AgAuLaMg (R3m); MACE-MPA-0 (machine-learned potential); lowest Γ-point phonon frequency excluding acoustic modes (imaginary reported as negative): 70.23 cm-1
HgMg2O3 (R-3m); HSE06; electron band mass: 0.38 m0
Al2Se2Te (I4_1md); LDA (remark: doubtful: it includes the strain energy of another functional's geometry); E_f: -0.68 eV per atom
Ba4GeP (P4/mmm), sheared by +5.4% between the [110] and [001] axes; HSE06; calculated bandgap energy: 0.00 eV
Al3AsGaP3 (Pmm2); PBEsol; lowest Γ-point phonon frequency excluding acoustic modes (imaginary reported as negative): 86.77 cm-1; average high-frequency dielectric constant: 9.197; long-wavelength refractive index n_∞ averaged over polarisation directions: 3.033
Au3In (Pmmn), 9 GPa; PBEsol; lowest Γ-point phonon frequency excluding acoustic modes (imaginary reported as negative): 53.09 cm-1
Cl6KPb2Tl (R3); PBEsol; Debye temperature (elastic): 118.2 K
K3NbO9Ta2 (P-3m1); MACE-MPA-0 (machine-learned potential); lowest Γ-point phonon frequency excluding acoustic modes (imaginary reported as negative): -115.0 cm-1
HgSSeZn (R3m); optPBE-vdW; E_f: -0.43 eV per atom
GeRu4Zr3 (Im-3m); PBEsol; bulk modulus: 209 GPa
B2BaO6Pb (R-3), (10-10) biaxial strain, ε = +2%; HSE06; calculated bandgap energy: 3.35 eV
MgVPO2F8 (Cm); DD-RSH-CAM; calculated bandgap energy: 8.27 eV
CHfNbSi (Pmn2_1); PET-MAD-S 1.6 (machine-learned potential); E_f: -0.56 eV per atom
FrScTe2 (P6_3/mmc); HSE06; volume: 36.8 Å³/atom
AgSn2 (I4/mcm), constrained to the AgIn2 lattice; LDA; DOS within ~0.2 eV of E_F: 0.376 states/eV per atom
GaBrCl2 (P1), on the lattice of InBrCl2; HSE06+D3; calculated bandgap energy: 3.85 eV
N2NiPtSr4Zn2 (I4/mmm); MS-B86bl; volume: 22.5 Å³/atom
GaHfMgZn (Pmmm), (010) biaxial strain, ε = +0.75%; MACE-MPA-0 (machine-learned potential) (remark: without LO-TO splitting); highest Γ-point phonon frequency: 251 cm-1
BaO8SrW2 (I-4); CHGNet 0.3.0 (machine-learned potential); bulk modulus: 54 GPa
tantalum monoarsenide (I4_1md), +1% [001] uniaxial strain; SevenNet-0+D3(BJ) (machine-learned potential); total energy per atom referenced to zero strain: 0.624 meV per atom; uniaxial stress σ (positive in tension): 1.148 GPa
AsGa2In3P4 (Imm2); SevenNet-0 (machine-learned potential); volume: 24.6 Å³/atom
barium indium oxide (Ima2), (001) biaxial strain, ε = -1%; HSE06; calculated bandgap energy: 2.26 eV; vs experimental value: Ba2In2O5 (Ima2): optical gap = 2.94 eV (at an unstated temperature, by diffuse reflectance spectroscopy, on a polycrystal)
MoRh2Zn (Pmmm); PBEsol; DOS within ~0.2 eV of E_F: 0.699 states/eV per atom; mean Fermi velocity ⟨v_F⟩: 4.544 10⁵ m/s; Hill shear modulus: 104.4 GPa; modulus of elasticity (Hill average): 273.9 GPa; direction-averaged Drude plasma frequency: 5.934 eV; ρ_0λ averaged over transport directions: 7.617 10⁻¹⁶ Ω m²
IrNiSi2 (Pmn2_1); HSE06 (remark: doubtful: it includes the strain energy of another functional's geometry); E_f: -0.73 eV per atom
rhombohedral nickel(III) fluoride (R-3c); r²SCAN+rVV10; maximum atom-resolved spin moment: 0.954 μB
MgSe4Sn2Zn (P-42m); HSEsol; calculated bandgap energy: 0.38 eV
Cs2CdS2 (Ibam), +1.6% biaxial strain in the (010) plane, other dimensions held; optB86b-vdW; calculated minimum direct band gap: 2.138 eV
Ba2Sb (Fm-3m), constrained to the Ba2As lattice; HSE06; DOS within ~0.2 eV of E_F: 0.462 states/eV per atom; mean Fermi velocity ⟨v_F⟩: 4.905 10⁵ m/s
ScHfAl4 (F-43m); PET-OMat-S (machine-learned potential); lowest Γ-point phonon frequency excluding acoustic modes (imaginary reported as negative): 143.6 cm-1
Cu2PdTi (Pmmn), constrained to the TiPdAu2 lattice; PBEsol; λ: 0.443; electron mean free path (EMFP) at 300 K: 3.558 nm
Ge4S3Se3Te2 (P3m1); rVV10; DOS within ~0.4 eV of E_F: 0.487 states/eV per atom
CoNi2Pt2 (I4mm); HSE06 (remark: doubtful); volume: 13.4 Å³/atom